DFT results

At the GGA-PBEsol level, HfTiO4 (hafnium titanate) [#31] (+3% uniaxial strain along [010]) shows an average electron effective mass of 0.97 m_e.
Experimentally, ZnS (F-43m) has a bulk modulus of 76 GPa (cubic ZnS type, mean cation polyhedral modulus, equals crystal's by symmetry). At the GGA-PBE level, zinc-blende ZnS shows a K0 of 68 GPa.
At the GGA-PBEsol level, cadmium manganese telluride (CdMnTe2) [#8] (-1.5% uniaxial strain along [010]) shows a volume per atom of 31.3 Å^3/atom.
At the HSE06@PBE level, K4BeP2 [R-3m] shows a calculated direct band gap of 1.947 eV.
According to r²SCAN, chromium carbide (Cr6C5) [#12] has a DOS within ~0.4 eV of EF of 0.983 states/eV per atom.
In the lab, LiZnAs (F-43m) shows a band gap of 1.51 eV. According to GW (G0W0@PBE), half-Heusler lithium zinc arsenide [#216] has a calculated energy gap of 1.43 eV.
At the HSE03 level, a nanosheet of CdO (cadmium oxide) shows an ionization potential (IP) of 4.76 eV.
According to r²SCAN, AuAg2Sn [P-6m2] (remark: doubtful) has a DOS within ~0.2 eV of EF of 0.315 states/eV per atom and a Fermi-surface average of vF of 10.76 10⁵ m/s.
According to PET-OMAD-S (machine-learned potential), CsPbClBr2 [P4/mmm] has a VRH shear modulus G of 7.70 GPa, an isotropic Young's modulus in the Voigt–Reuss–Hill (VRH) scheme of 20.67 GPa, an elastic stiffness coefficient c11 of 51.85 GPa, an elastic stiffness coefficient c12 of 5.74 GPa, an elastic stiffness coefficient c13 of 7.04 GPa and an elastic stiffness coefficient c33 of 53.87 GPa.
At the r²SCAN level, L21 CuRh2Sn shows a DOS within ~0.2 eV of EF of 0.374 states/eV per atom and a Fermi-surface average of vF of 5.487 10⁵ m/s.
According to GGA-PBEsol, bismuth ruthenium oxide (BiRuO3) [#161] (-3% biaxial strain in the (0001) plane) has a volume per atom of 11.6 Å^3/atom.
According to PBE0, barium strontium zirconium oxide (BaSrZr2O6) [#65] has a calculated direct band gap of 5.716 eV.
According to PET-OMAD-S (machine-learned potential), titanium ruthenium telluride (TiRuTe) [#216] (+3% biaxial strain in the (111) plane) has a strain energy of 16.29 meV/atom and an average in-plane stress (tensile positive) of 5.254 GPa.
Measurements on unstrained GeLi8O6 (P63cm) find a = 5.501, c = 10.722 Å (diffraction). According to GGA-PBEsol, GeLi8O6 [#185] (-1% uniaxial strain along [1-100]) has a unit-cell edge length a of 5.443 Å, a lattice parameter c of 10.73 Å, a density ρ of 2.687 g cm⁻³, a mean nearest-neighbour (NN) spacing of 1.878 Å, a shortest bond length from Ge to its first coordination sphere of 1.758 Å and a longest Ge–X distance (X = first-shell neighbor) of 1.803 Å.
At the GGA-PBEsol level, magnesium cadmium oxide (Mg3CdO4) [#12] (on the lattice of Mg3ZnO4) shows a calculated energy gap of 2.82 eV.
According to PET-OMat-S (machine-learned potential), the W-Mo-Pt-Al compound WMoPt3Al7 [#149] (-1.5% biaxial strain in the (11-20) plane) has a volume per atom of 15.1 Å^3/atom.
In the lab, unstrained GaFeO3 (Pc2_1n, Pna21) shows an ordered moment of 4.5 μB (for Fe, Fe2 site). According to GGA-PBE, gallium iron oxide (GaFeO3) [#155] (-1.2% biaxial strain in the (11-20) plane) (remark: not the ground state) has a largest single-site spin moment (m_max) of 4.029 μB, a strain energy of 3.014 meV/atom and an average in-plane stress (tensile positive) of -3.706 GPa.
At the GGA-PBE level, calcium magnesium silicide (CaMg7Si4) [#215] (remark: without LO-TO splitting) shows a maximum zone-center phonon frequency (no LO-TO splitting) of 315 1/cm.
At the r²SCAN level, ZrSi3C2Ge2 [Cmm2] shows a volume per atom of 16.2 Å^3/atom.
At the GGA-PBEsol level, the Ni-Rh-Co compound NiRhCo2 [#166] shows a volume per atom of 11.4 Å^3/atom.
At the GGA-PBEsol level, gallium vanadium arsenide (Ga3V3As8) [#174] shows a volume per atom of 23.2 Å^3/atom.
At the LDA level, BGaNP [#187] shows a DOS within ~0.2 eV of EF of 0.246 states/eV per atom.
Experimentally, unstrained AlN (phase not stated) has a band gap of 6.2 eV (extrapolated to 0 K, Varshni fit). According to GW (G0W0@PBE), rock-salt aluminum nitride (+3.6% shear strain between [001] and [110]) has a calculated energy gap of 5.59 eV.
At the MACE-MPA-0 (machine-learned potential) level, the Pd-In-Bi compound Pd8In3Bi [#187] shows an elastic stiffness coefficient c44 of 10.76 GPa, a Poisson's ratio (Hill) of 0.413, a longitudinal wave speed cL in a polycrystal of 3.617 km s⁻¹, an isotropic aggregate VS of 1.393 km s⁻¹ and a Debye characteristic temperature from elastic data of 180.3 K.
At the GGA-PBE level, cubic ClCsO4 (-1% uniaxial strain along [110]) (remark: without LO-TO splitting) shows a maximum zone-center phonon frequency (no LO-TO splitting) of 1014 1/cm.
According to LDA, yttrium aluminum antimonide (YAl3Sb4) [#25] has a volume per atom of 28.7 Å^3/atom.
At the GGA-PBE level, Sn3Ge5 [P3m1] (+2% uniaxial strain along [1-100]) shows a volume per atom of 28.7 Å^3/atom.
According to GGA-PBE, L12 Co3Nb (-3% biaxial strain in the (001) plane) has a calculated energy gap of 0.00 eV.
According to PET-OMat-S (machine-learned potential), the V-Mn-Sn compound V3Mn3Sn2 [#187] has a volume per atom of 14.5 Å^3/atom.
According to GGA-PBEsol, BrNi2Sb [#115] (on the lattice of Ni2AsBr) has a mean nearest-neighbour (NN) spacing of 2.320 Å and an average Sb-site bond length (4 nearest neighbors) of 2.373 Å.
At the GGA-PBE level, B2N3Sc [#8] (+1.5% biaxial strain in the (001) plane) shows a longest Sc–X distance (X = first-shell neighbor) of 2.120 Å and a strain perpendicular to the (001) plane of -0.718 %.
When Mn3GaN (Pm-3m) is measured, the ordered moment is 2.34 μB (cubic, for Mn, 4.2 K). At the GGA-PBE level, Mn3GaN (manganese gallium nitride) [#221] shows a DOS within ~0.2 eV of EF of 0.675 states/eV per atom, a spin polarization ratio near the Fermi energy of -30.26 % and a largest single-site spin moment (m_max) of 0.887 μB.